Q: What does PBEsol give for Sc2BN3 (C2/m)?
A: The enthalpy of formation is -1.11 eV per atom.

Q: What does PBEsol give for In3CrNi2O6 (C2/m)?
A: The DOS within ~0.4 eV of EF is 0.429 states/eV per atom, the spin polarization near the Fermi level is 71.83 %, the G_VRH is 55.23 GPa, the aggregate Young's modulus Y (VRH) is 147.5 GPa, the maximum zone-centre phonon frequency ω_max of the modelled cell is 543.5 cm-1 and the largest single-site spin moment (m_max) is 2.121 μB.

Task: estimate the PET-OMat-S (machine-learned potential) result for CsAgBr2 (R-3m).
Answer: min. optical phonon freq. at Γ (imag. as negative) 36.07 cm-1

Task: estimate the B1WC result for LuSc2F9 (R-3) (remark: doubtful: it includes the strain energy of another functional's geometry).
Answer: enthalpy of mixing ΔH_mix from the P-3m1 end members LuF3 and ScF3 3.995 meV/atom

Q: What does PBEsol give for Mg2Rh3In (Cmmm) (-2.25% uniaxial strain along [100])?
A: The DOS within ~0.2 eV of EF is 0.409 states/eV per atom, the ΔE vs. the undeformed cell is 4.732 meV/atom and the tension-positive uniaxial stress is -4.454 GPa.

Task: estimate the r2SCAN result for CdBi2PbO6 (R3) (remark: doubtful).
Answer: electron effective mass 3.77 m0

Task: estimate the SevenNet-l3i5 (machine-learned potential) result for Rb2PtO2 (Immm).
Answer: bulk elastic modulus 45 GPa

Task: estimate the r2SCAN result for Na2MgSiSe4 (I-42m).
Answer: crystal density 3.678 g/cm³, mean nearest-neighbour (NN) spacing 2.543 Å, unit-cell edge length a 7.567 Å, cell parameter along the c axis 6.533 Å and average Mg-site bond length (4 nearest neighbors) 2.606 Å

Q: What does HSE12s give for YFe2GeSi (I4mm) (remark: doubtful: the cell isn't fully relaxed)?
A: The DOS within ~0.2 eV of EF is 0.471 states/eV per atom, the spin polarization near the Fermi level is -56.01 % and the largest single-site spin moment (m_max) is 3.257 μB.

Q: What does HSE06 give for GaBNP (Pmc21) (lattice fixed to that of AlBNP)?
A: The calculated Eg (direct) is 1.213 eV.

Q: What does PET-OMat-S+D3(BJ) (machine-learned potential) give for Zn2SCl2 (P-3m1)?
A: The enthalpy of formation is -1.04 eV per atom.

Q: What does PBEsol give for MgSc2In (Pmmm)?
A: The calculated electronic band gap is 0.00 eV.

Task: estimate the mBEEF result for Ag3AsO4 (P-43n).
Answer: V/N 15.2 Å³ per atom
Measurements on it find a volume of 14.31 Å³/atom (diffraction).

Task: estimate the MACE-MPA-0 (machine-learned potential) result for Ge2Nb2O7 (C2/m).
Answer: V/N 13.3 Å³ per atom

Task: estimate the PBEsol result for Cs2ScBiTe4 (P2/m).
Answer: G_VRH 16.61 GPa, aggregate Young's modulus Y (VRH) 42.00 GPa, maximum zone-centre phonon frequency ω_max of the modelled cell 196.1 cm-1, ν (Hill average) 0.264, longitudinal sound velocity vl (polycrystalline) 3.003 km/s and speed of sound (shear waves, polycrystal) 1.700 km/s

Q: What does r2SCAN-L give for AgTlSTe (I212121) (remark: doubtful: it includes the strain energy of another functional's geometry)?
A: The enthalpy of formation is -0.16 eV per atom.

Q: What does PBEsol give for ordered Zn0.25Cd0.75S0.75Se0.25 (P3m1) (at p = 1 GPa)?
A: The calculated Eg (direct) is 0.685 eV.

Q: What does HSE06 give for SnHg2MgTe4 (I-4)?
A: The min. optical phonon freq. at Γ (imag. as negative) is 22.98 cm-1.

Task: estimate the PBEsol result for AgGaI4 (I-4) (at p = 3 GPa).
Answer: V/N 32.2 Å³ per atom

Task: estimate the PBEsol result for Zr4GeC2As (P-6m2) (remark: without LO-TO splitting).
Answer: maximum zone-center phonon frequency (no LO-TO splitting) 545 cm-1

Q: What does r2SCAN give for CdZn3SeTe3 (R3m)?
A: The electron effective mass is 0.11 m0.

Q: What does r2SCAN give for rhombohedral LiNbO3 (R3c)?
A: The unit-cell edge length a is 5.138 Å, the cell parameter along the c axis is 13.88 Å, the crystal density is 4.641 g/cm³, the mean nearest-neighbour (NN) spacing is 1.913 Å, the minimum first-shell distance around O is 1.878 Å and the longest O–neighbour distance in the first coordination sphere is 2.239 Å.
When it is measured, a = 5.15, c = 13.864 Å (single crystal, congruent composition, Li/Nb = 0.944) and the density is 4.7 g/cm³ (single crystal, Li-deficient).

Q: What does N12-SX give for ordered Cd0.5Hg0.5S0.25Se0.75 (P3m1)?
A: The calculated Eg (direct) is 0.557 eV.

Task: estimate the MACE-MPA-0 (machine-learned potential) result for Ba2FeCd (R3m).
Answer: G_VRH 5.27 GPa, aggregate Young's modulus Y (VRH) 13.77 GPa, C11 30.59 GPa, C12 16.06 GPa, C13 5.47 GPa and C33 10.80 GPa